DFT results

Task: estimate the DFT (r2SCAN) result for cubic Sc2NF3 (Pn-3m, no. 224).
Answer: volume 11.2 Å³/atom

Task: estimate the r²SCAN+rVV10 result for LaTh2Ni2 (Cmmm).
Answer: volume 24.5 Å³/atom

Task: estimate the DFT (r2SCAN) result for tetragonal HfCo2Ge2 (I4/mmm, no. 139).
Answer: volume 14.2 Å³/atom

Task: estimate the DFT (r2SCAN) result for monoclinic CaCeBi2O6 (C2/m, no. 12).
Answer: volume 16.0 Å³/atom

Task: estimate the r²SCAN+rVV10 result for hexagonal NaSrAs (P-62m, no. 189).
Answer: volume 26.7 Å³/atom
As measured, NaSrAs (P-62m) has a volume of 27.04 Å³/atom (diffraction).

Task: estimate the r²SCAN+rVV10 result for trigonal PbCdI3 (P-31m, no. 162).
Answer: volume 40.6 Å³/atom

Q: What does rev-vdW-DF2 give for monoclinic Li2PbZn3Cl12 (P21/c, no. 14)?
A: The volume is 24.4 Å³/atom.

Q: What does DFT (r2SCAN) give for tetragonal LaIrSn3 (P4/nmm, no. 129)?
A: The volume is 25.6 Å³/atom.

Task: estimate the DFT (r2SCAN) result for PrMg3 (Fm-3m).
Answer: volume 25.6 Å³/atom
In the lab, it shows a volume of 25.48 Å³/atom (diffraction).

Q: What does DFT (PBE) give for cubic Sc3Re (Fm-3m, no. 225)?
A: The volume is 19.6 Å³/atom.

Q: What does hybrid DFT (HSE06) give for chalcopyrite CuGaTe2 (I-42d)?
A: The volume is 27.6 Å³/atom.

Task: estimate the r²SCAN+rVV10 result for cubic ZrTeSe (F-43m, no. 216).
Answer: volume 29.1 Å³/atom